Calculated properties

Q: What does HISS give for Mn4BC (space group I422) (remark: without LO-TO splitting)?
A: The top zone-centre optical mode is 632 cm-1.

Q: What does PBEsol give for YSeF (space group P4/nmm) (remark: doubtful)?
A: The static relative permittivity is 17.0.

Task: estimate the MACE-MPA-0 (machine-learned potential) result for Fe3CoNi2 (space group No. 123).
Answer: G_VRH 63.10 GPa, Young's modulus (Voigt–Reuss–Hill average) 167.3 GPa, second-order elastic constant C11 277.5 GPa, second-order elastic constant C12 60.74 GPa, second-order elastic constant C13 134.2 GPa and second-order elastic constant C33 231.7 GPa

Q: What does PET-OMat-S (machine-learned potential) give for Ni2AuGa (space group No. 123)?
A: The atomic volume is 13.3 Å³ per atom.

Task: estimate the MACE-MPA-0 (machine-learned potential) result for Zr2InN (space group No. 160).
Answer: atomic volume 17.5 Å³ per atom

Task: estimate the MVS result for ZnSb2 (space group No. 71) (in the unit cell of MgSb2).
Answer: density of states N(E) averaged over approximately EF ± 0.2 eV 0.377 states/eV per atom

Q: What does MACE-MPA-0 (machine-learned potential) give for Ti5MoAl2C4 (space group No. 164)?
A: The K0 is 148 GPa.

Task: estimate the HSE06 result for MgHg2Se3 (space group No. 36).
Answer: atomic volume 28.4 Å³ per atom

Q: What does PBEsol give for Na2InGaTe4 (space group No. 82) (at a pressure of 8 GPa) (remark: without LO-TO splitting)?
A: The top zone-centre optical mode is 253 cm-1.

Q: What does optB88-vdW give for Ni2PtPd (space group No. 123)?
A: The net magnetic moment μ is 0.52 μ_B/atom.

Task: estimate the PET-OMat-S (machine-learned potential) result for Cd5Sn3Se8 (space group No. 166) (under biaxial strain of +3% in the (0001) plane).
Answer: atomic volume 26.0 Å³ per atom

Task: estimate the PBEsol+SOC result for CrW2CN2 (space group C2) (at 5 GPa).
Answer: density of states N(E) averaged over approximately EF ± 0.2 eV 0.468 states/eV per atom, largest on-site spin moment 1.030 μ_B and largest orbital moment magnitude on any atom 0.021 μ_B

Task: estimate the r2SCAN result for Sr3CuAg2As3 (space group No. 155).
Answer: heat of formation -0.90 eV/atom

Q: What does HSE06 give for KB3S5 (space group P1) (+1.2% uniaxial strain along [010])?
A: The strain averaged over the two transverse directions is -0.224 %.

Q: What does HSE06 give for Cu2SiS3 (space group No. 36) (under uniaxial strain of +2% in the [100] direction)?
A: The theoretical Eg^dir is 2.789 eV, the elastic strain energy is 2.111 meV atom⁻¹ and the stress along the uniaxial loading direction (positive for tension) is 1.885 GPa.
In experiments on unstrained Cu2SiS3 (Cc), the band gap is 2.56 eV (powder).

Task: estimate the SCAN result for Ti2SiC (space group No. 123).
Answer: atomic volume 13.3 Å³ per atom

Q: What does PBEsol give for PtZn2Ge (space group P63/mmc)?
A: The second-order elastic constant C33 is 247.8 GPa, the second-order elastic constant C44 is 23.64 GPa, the Poisson's ratio νH in the Hill approximation is 0.395, the vL (polycrystal) is 4.037 km s⁻¹, the aggregate shear-wave velocity VS is 1.682 km s⁻¹ and the θD from elastic constants is 226.3 K.

Q: What does HSE06 give for Mg2YNi2 (space group No. 139)?
A: The density of states N(E) averaged over approximately EF ± 0.2 eV is 0.464 states/eV per atom, the G_VRH is 16.32 GPa, the Young's modulus (Voigt–Reuss–Hill average) is 45.61 GPa, the second-order elastic constant C11 is 89.41 GPa, the second-order elastic constant C12 is 69.37 GPa and the second-order elastic constant C13 is 58.79 GPa.

Q: What does MACE-MPA-0 (machine-learned potential) give for Na2Pd3O4 (space group No. 71)?
A: The heat of formation is -0.95 eV/atom.

Q: What does rVV10 give for 2H-WSe2 (space group P63/mmc)?
A: The atomic volume is 21.4 Å³ per atom.
In experiments on it, the volume is 20.26 Å³/atom (diffraction).

Q: What does HISS give for CsLiGeF6 (space group No. 149) (remark: without LO-TO splitting)?
A: The top zone-centre optical mode is 638 cm-1.

Q: What does PBEsol give for CaNiAg (space group No. 74)?
A: The vL (polycrystal) is 4.519 km s⁻¹, the aggregate shear-wave velocity VS is 2.343 km s⁻¹ and the θD from elastic constants is 299.1 K.

Task: estimate the MACE-MPA-0 (machine-learned potential) result for rutile SnO2 (space group No. 136) (at a pressure of 4.5 GPa).
Answer: atomic volume 12.2 Å³ per atom
Experimentally, SnO2 (P42/mnm) at ambient pressure has a volume of 11.91 Å³/atom (diffraction).

Q: What does vdW-DF3-opt2 give for Ba2Zn4Al2SiGe (space group Amm2)?
A: The density of states N(E) averaged over approximately EF ± 0.4 eV is 0.340 states/eV per atom and the mixing enthalpy with respect to I4mm BaZn2AlGe and I4mm BaZn2AlSi is -1.035 meV atom⁻¹.